Compound  Space group  System  measured  Method  Remark  Result
Fe3RuC4  R3, No. 146  -  -  PBEsol  -  formation energy 0.5 eV/atom
Sn5C3  P-43m, No. 215  -  -  r2SCAN  -  shear modulus (Hill average) 42.27 GPa; Young's modulus (Hill average) 109.7 GPa; elastic constant C11 133.7 GPa; elastic constant C12 68.53 GPa; elastic constant C44 50.34 GPa; Poisson's ratio (Hill average) 0.297
ε-InSe  -  (0001) plane strained biaxially by +3%, remaining dimensions unchanged  -  PBE+D3(BJ)  -  energy relative to the unstrained cell 11.66 meV/atom; mean in-plane stress, positive in tension 2.214 GPa
CuPt-ordered In0.5Ga0.5Sb  R3m, No. 160  -  -  PBEsol  without LO-TO splitting  highest zone-center phonon frequency 205 cm-1
Pb2AlNbO6  Pmm2  -0.75% biaxial strain in the (001) plane  -  LDA  -  hole mass (harmonic mean over directions) 0.423 m_e; energy relative to the unstrained cell 1.530 meV/atom; mean in-plane stress, positive in tension -2.518 GPa
wurtzite SiC  -  -  volume 10.34 Å³/atom (diffraction)  PBE+D4  -  volume 10 Å³/atom
B2Al3AsSb4  Imm2  -  -  PBE+D3  -  volume 24 Å³/atom
NiCo2RuSi8  Cmmm, No. 65  (001) biaxial strain, ε = +2%  -  PBEsol  -  longest distance from Co to its first shell of neighbours 2.357 Å; strain normal to the (001) plane -2.256 %